Calculated properties

Task: estimate the r²SCAN+D3(BJ) result for Br substituting for Se (site 2 of 4) in In3Ga5Se4S4 [P3m1] (1 in 12).
Answer: cell length a 3.738 Å, length of lattice vector c 32.93 Å, average nearest-neighbor distance at the 3-coordinate dopant site 2.897 Å and ΔV/V (per-atom volumes) 0.574 %

Task: estimate the r²SCAN+D3(BJ) result for InS [C2/m, #12].
Answer: cell length a 6.713 Å, length of lattice vector b 3.876 Å, length of lattice vector c 8.443 Å, mass density 4.605 g/cm^3, average distance from each atom to its closest neighbor 2.522 Å and average nearest-neighbor distance around In (CN = 4) 2.589 Å
Experimentally, InS (Pnnm) has a density of 5.18 g/cm³.

Task: estimate the GGA-PBEsol result for a Zn-on-Al substitution (site 2 of 4) in Al₂PN [Cm, #8] (5.56% Zn-doped).
Answer: cell length a 6.051 Å, length of lattice vector b 10.39 Å, length of lattice vector c 5.575 Å, mean dopant–nearest-neighbour distance 1.989 Å and ΔV/V (per-atom volumes) -0.048 %

Q: What does r²SCAN give for Au₃Cu [Pm3̄m, #221]?
A: The cell length a is 4.010 Å.
Measurements on it find a = 3.98 Å (diffraction).

Task: estimate the r²SCAN result for a Sn-on-Sb substitution (site 1 of 3) in In₅GaP₃Sb₃ [P3m1, #156] (1 in every 9 substituted).
Answer: cell length a 4.336 Å, length of lattice vector c 21.59 Å, average nearest-neighbor distance at the 4-coordinate dopant site 2.748 Å and ΔV/V (per-atom volumes) 0.013 %

Task: estimate the r²SCAN+rVV10 result for a Bi-on-Pb substitution (site 1 of 4) in ordered PbS₀.₇₅Te₀.₂₅ [Pm, #6] (1 in every 16 substituted).
Answer: cell length a 6.127 Å, length of lattice vector b 4.307 Å, length of lattice vector c 8.624 Å, average nearest-neighbor distance at the 6-coordinate dopant site 3.025 Å and ΔV/V (per-atom volumes) -0.815 %

Task: estimate the r²SCAN+D3(BJ) result for a Sb-on-Se substitution (site 4 of 4) in Zr₃S₂Se₄ [P3m1, #156] (1 in every 16 substituted).
Answer: cell length a 3.743 Å, length of lattice vector c 18.39 Å, average nearest-neighbor distance at the 3-coordinate dopant site 2.974 Å and ΔV/V (per-atom volumes) 0.700 %

Q: What does r²SCAN give for sulvanite-type Cu₃VSe₄?
A: The cell length a is 5.584 Å.
Experiment gives it a = 5.569 Å (powder).

Task: estimate the r²SCAN result for a Sr-on-Sc substitution (site 1 of 2) in bixbyite Sc₂O₃ (1 in every 16 substituted).
Answer: cell length a 9.925 Å, average nearest-neighbor distance at the 6-coordinate dopant site 2.406 Å and ΔV/V (per-atom volumes) 2.735 %

Task: estimate the r²SCAN result for Sc substituting for Ti in K2TiS3 [C2/c] (1 in 4).
Answer: cell length a 11.86 Å, length of lattice vector b 8.509 Å, length of lattice vector c 6.384 Å, average nearest-neighbor distance at the 5-coordinate dopant site 2.499 Å and ΔV/V (per-atom volumes) 1.068 %

Task: estimate the r²SCAN result for a Te-on-S substitution (site 2 of 3) in wurtzite-stannite Cu₂HgGeS₄ [Pmn2₁, #31] (1 in every 16 substituted).
Answer: cell length a 7.774 Å, length of lattice vector b 6.576 Å, length of lattice vector c 6.382 Å, average nearest-neighbor distance at the 4-coordinate dopant site 2.592 Å and ΔV/V (per-atom volumes) 2.463 %

Q: What does HSE give for a Se-on-O substitution (site 2 of 3) in thortveitite-type Sc₂Ge₂O₇ (1 in every 21 substituted)?
A: The cell length a is 6.441 Å, the length of lattice vector b is 8.835 Å, the length of lattice vector c is 5.015 Å, the mean dopant–nearest-neighbour distance is 2.213 Å and the ΔV/V (per-atom volumes) is 2.497 %.